| crystal | symmetry | case | theory | remark | result | observed |
|---|---|---|---|---|---|---|
| YSr<sub>2</sub>SbO<sub>6</sub>(11-20) surface | #148 | film 11.7 angstroms in thickness | r2SCAN+D3(BJ)-ATM | - | conduction band minimum below the vacuum level 2.9 eV | - |
| ZrBrCl | - | sheet | HSE06 | - | ionization potential (IP) 4.8 eV | - |
| Mo<sub>3</sub>V<sub>2</sub>(10-11) surface | #166 | film 7.2 angstroms in thickness | r²SCAN | - | mean density of states in a window of roughly ±0.2 eV centred on E<sub>F</sub> 1.043 states/eV per atom | - |
| ZnCN<sub>2</sub> (zinc cyanamide) | #122 | Ga<sub>Zn</sub>, sublattice concentration 1/12 | PBEsol | - | substitutional energy 1.6 eV | - |
| Ag<sub>4</sub>Pt<sub>3</sub>Rh<sub>4</sub>Pd | #8 | - | MACE-MPA-0 (machine-learned potential) | - | bulk modulus B<sub>0</sub> 163 GPa | - |
| WTa<sub>3</sub>S<sub>7</sub>Se | #8 | N<sub>S</sub> (site 6 of 7), sublattice concentration 1/21 | rVV10 | - | mean density of states in a window of roughly ±0.4 eV centred on E<sub>F</sub> 0.499 states/eV per atom | - |
| Al<sub>4</sub>Cu<sub>3</sub>Co(110) surface | #123 | film 10.3 angstroms in thickness | r²SCAN | - | WF 4.7 eV | - |
| ScRbS<sub>2</sub> | #160 | - | PBEsol | - | volume per atom 24 A^3/atom | ScRbS2 (R-3m): volume = 23.98 Å³/atom (293 K, diffraction) |
| ordered VTa<sub>0.5</sub>Nb<sub>0.5</sub>O<sub>4</sub> | #71 | Va<sub>V</sub><sup>×</sup>, 36-atom supercell, referenced to the pure elements | PBEsol | - | ΔE<sub>f</sub> 3.1 eV | - |
| Pb<sub>2</sub>InI<sub>5</sub> | #69 | - | DD-RSH-CAM | - | calculated largest energy gap near the Fermi level 2.636 eV; calculated occupied-unoccupied gap 2.636 eV | - |
| AlMoHf<sub>6</sub> | #12 | - | mBEEF | - | mean density of states in a window of roughly ±0.4 eV centred on E<sub>F</sub> 0.873 states/eV per atom | - |
| PbGe3Te12 | I4/mmm | - | r²SCAN | doubtful: the cell and its end members may not have kept one structure | energy of mixing ΔE<sub>mix</sub> (reference states: PbTe<sub>3</sub> and GeTe<sub>3</sub>, both in space group P4/mmm) 0.947 meV/atom | - |
| SnGeO<sub>3</sub> | #148 | - | rev-vdW-DF2 | - | onset energy of strong light absorption (abs. coeff. 10/μm) 2.941 eV; reflectance at 589 nm 16.98 %; n(589 nm) 2.402; 589 nm extinction coefficient 0.000; n(193 nm) 2.121; 193 nm extinction coefficient 0.897 | - |
| Sc<sub>4</sub>SiSe<sub>3</sub>(100) surface | #139 | film 13.5 angstroms in thickness | PBEsol | - | calculated bandgap 0.0 eV | - |
| Al<sub>3</sub>Sc<sub>2</sub>Ge<sub>2</sub> | #12 | - | PBEsol | - | formation energy -0.5 eV per atom | - |
| ordered Cd<sub>0.6</sub>Zn<sub>0.4</sub>S<sub>0.6</sub>Te<sub>0.4</sub>(010) surface | #8 | film 8.3 angstroms in thickness | AM05 | - | ionization potential (IP) 5.6 eV | - |